DFT results

We ran DFT-PBEsol on the (10-10) surface of SrIrRh2Ga4 (R-3m) (6.1 Å film) and found that its surface energy per unit area is 1.57 J/m².
We ran HSEsol+SOC on a (110)-cut slab of GaGe<sub>2</sub>Bi (about 8 Å thick, with Sn for the outermost Bi) and found that its work function φ is 4.38 eV.
We ran OFR2 on the neutral Vac<sub>Ti</sub> defect (4-fold site) in orthorhombic Ti<sub>4</sub>N<sub>3</sub> (Cmmm) (28-atom cell) and found that its N(E) within ~0.4 eV of E<sub>F</sub> is 0.420 states/eV per atom.
We ran MACE-MPA-0 (machine-learned potential) on a monoclinic RhAsTe(010) slab (P2<sub>1</sub>/c) (9.3 Å film) and found that its surface energy per unit area is 0.79 J/m².
When a tetragonal EuAgSeF(100) slab (P4/nmm) (10.2 Å film) is calculated with DFT-PBEsol, the mean NN distance is 2.535 Å, the slab thickness d between the centres of the outermost atoms is 8.326 Å and the minimum atomic pair distance r<sub>min</sub> is 2.342 Å.
We ran HSE06+D3 on O1 S1 Sb2 Se1 (C2/m) and found that its average volume per atom is 22.8 Å³ per atom.
When tetragonal BaMoO<sub>4</sub> is calculated with DFT-PBEsol, the a-axis length is 5.575 Å and the unit-cell parameter c is 12.63 Å. Measurements on it find a = 5.56 Å (powder XRD).
We ran DFT-PBEsol on orthorhombic MnFe<sub>5</sub>PtNi (Amm2) and found that its N(E) within ~0.4 eV of E<sub>F</sub> is 1.019 states/eV per atom, its DOS spin polarization near E<sub>F</sub> is -27.18 % and its largest on-site spin moment is 3.107 Bohr magnetons.
When the Ge<sub>Si</sub> defect (4-fold site) in tetragonal La<sub>2</sub>Au<sub>4</sub>GaSi<sub>3</sub> (P-4m2) (1 in 12) is calculated with r2SCAN+rVV10, the N(E) within ~0.4 eV of E<sub>F</sub> is 0.335 states/eV per atom.
When rhombohedral Bi<sub>2</sub>S<sub>2</sub>Te (R-3m) is calculated with r2SCAN+rVV10, the theoretical smallest direct gap is 1.468 eV.
We ran HISS on the neutral La<sub>Pd</sub> defect (5-fold site) in tetragonal La<sub>2</sub>Pd<sub>3</sub>AlSi<sub>4</sub> (P-4m2) (30-atom cell) and found that its N(E) within ~0.4 eV of E<sub>F</sub> is 0.307 states/eV per atom.
We ran DFT-PBEsol on a tetragonal NbPdGa(110) slab (I4mm) (6.1 Å film) and found that its surface energy per unit area is 1.95 J/m².
We ran r2SCAN+SOC on tetragonal BaZnAl<sub>3</sub> (I-4m2) and found that its N(E) within ~0.2 eV of E<sub>F</sub> is 0.337 states/eV per atom.
When the Ni<sub>Cu</sub> defect (site 3 of 3) in triclinic Cu<sub>5</sub>Si<sub>2</sub>S<sub>7</sub> (P1) (1 in 10) is calculated with DFT (r2SCAN), the N(E) within ~0.4 eV of E<sub>F</sub> is 0.383 states/eV per atom, the DOS spin polarization near E<sub>F</sub> is -8.27 %, the net spin magnetization integrated over the cell is 2.162 Bohr magnetons and the largest on-site spin moment is 1.254 Bohr magnetons.
When the (11-20) surface of Ba2Pd6AlSb (R-3m) (10.3 Å film) is calculated with SevenNet-0 (machine-learned potential) (remark: doubtful: the cell's symmetry or starting geometry may have kept it from a lower structure), the surface energy per unit area is 0.66 J/m².
We ran DFT (r2SCAN) on the Zn<sub>Cu</sub> defect in chalcopyrite CuInTe<sub>2</sub> (1 in 8) and found that its substitutional energy is 0.26 eV.